[an independent-particle absorption spectrum (r2SCAN, shifted to HSE06's gap)] Nd6NpO12 [R-3] (remark: 4f levels left out): calculated energy of the absorption threshold above the fundamental gap = 0.38 eV
[an independent-particle absorption spectrum (r2SCAN, shifted to HSE06's gap)] dolomite-type barium titanium borate [R-3]: calculated energy of the absorption threshold above the fundamental gap = 0.35 eV, birefringence at a wavelength of 589 nm = 0.124, real refractive index (589 nm) = 1.92
[an independent-particle absorption spectrum (r2SCAN, shifted to HSE06's gap)] SrScSi4N7 [P6_3mc], gap: HSE06, wavelength: 589, thickness: 500: calculated energy of the absorption threshold above the fundamental gap = 0.24 eV, real refractive index (589 nm) = 2.19, birefringence at a wavelength of 589 nm = 0.010
[an independent-particle absorption spectrum (r2SCAN, shifted to HSE06's gap)] SrAuO2 [C2/m], gap: HSE06, wavelength: 589, thickness: 500: calculated energy of the absorption threshold above the fundamental gap = 0.26 eV, real refractive index (589 nm) = 2.44, birefringence at a wavelength of 589 nm = 0.454
[an independent-particle absorption spectrum (r2SCAN, shifted to HSE06's gap)] CuNbO3 [C2/m], gap: HSE06, wavelength: 589, thickness: 500: calculated energy of the absorption threshold above the fundamental gap = 0.06 eV, real refractive index (589 nm) = 2.45, birefringence at a wavelength of 589 nm = 0.252
[an independent-particle absorption spectrum (r2SCAN+rVV10, shifted to HSE06's gap)] Ag2HgSiTe4 [I-42m]: calculated energy of the absorption threshold above the fundamental gap = 0.04 eV, birefringence at a wavelength of 589 nm = 0.547, real refractive index (589 nm) = 3.48
[an independent-particle absorption spectrum (r2SCAN+rVV10, shifted to HSE06's gap)] Cu2MgGeSe4 [I-42m]: calculated energy of the absorption threshold above the fundamental gap = 0.03 eV, birefringence at a wavelength of 589 nm = 0.235, real refractive index (589 nm) = 3.32
[an independent-particle absorption spectrum (r2SCAN, shifted to G0W0's gap)] KSi3As3 [Pbam]: calculated energy of the absorption threshold above the fundamental gap = 0.06 eV, birefringence at a wavelength of 589 nm = 0.339, real refractive index (589 nm) = 3.03
[an independent-particle absorption spectrum (r2SCAN, shifted to HSE06's gap)] pyrochlore yttrium dititanate, gap: HSE06, wavelength: 589, thickness: 500: calculated energy of the absorption threshold above the fundamental gap = 0.02 eV, real refractive index (589 nm) = 2.24, birefringence at a wavelength of 589 nm = 0.000 [observed: refractive index = 2.34 (quoted bulk value)]
[an independent-particle absorption spectrum (r2SCAN+rVV10, shifted to HSE06's gap)] Mg3CdSe4 [P-43m], gap: HSE06, wavelength: 589, thickness: 500: calculated energy of the absorption threshold above the fundamental gap = 0.02 eV, real refractive index (589 nm) = 2.28, birefringence at a wavelength of 589 nm = 0.000
[an independent-particle absorption spectrum (r2SCAN, shifted to HSE06's gap)] magnesium diazide [Fddd]: calculated energy of the absorption threshold above the fundamental gap = 0.11 eV, birefringence at a wavelength of 589 nm = 0.634, real refractive index (589 nm) = 1.63
[r²SCAN] pyrochlore Lu2Pt2O7, gap: own, wavelength: 295, thickness: 500: calculated energy of the absorption threshold above the fundamental gap = 0.56 eV, calculated Kane energy at the minimum direct band gap = 0.03 eV, real refractive index (295 nm) = 3.26, birefringence at a wavelength of 295 nm = 0.000
[an independent-particle absorption spectrum (r2SCAN, shifted to HSE06's gap)] Sr2Ti3O8 [C2/m], gap: HSE06, wavelength: 589, thickness: 500: calculated energy of the absorption threshold above the fundamental gap = 0.22 eV, real refractive index (589 nm) = 2.09, birefringence at a wavelength of 589 nm = 0.139
[an independent-particle absorption spectrum (r2SCAN+rVV10, shifted to HSE06's gap)] AgMg2AlTe4 [I-42m]: calculated energy of the absorption threshold above the fundamental gap = 0.11 eV, birefringence at a wavelength of 589 nm = 0.047, real refractive index (589 nm) = 2.67
[an independent-particle absorption spectrum (r2SCAN+rVV10, shifted to HSE06's gap)] chalcopyrite CuGaS2 [I-42d]: calculated energy of the absorption threshold above the fundamental gap = 0.12 eV, birefringence at a wavelength of 589 nm = 0.005, real refractive index (589 nm) = 2.80 [observed: size of the birefringence = 0.0057 (ne < no), refractive index = 2.67 (chalcopyrite)]
[an independent-particle absorption spectrum (r2SCAN, shifted to HSE06's gap)] Sr2Cu2ZrS5 [C2/m]: calculated energy of the absorption threshold above the fundamental gap = 0.26 eV, birefringence at a wavelength of 589 nm = 0.577, real refractive index (589 nm) = 2.95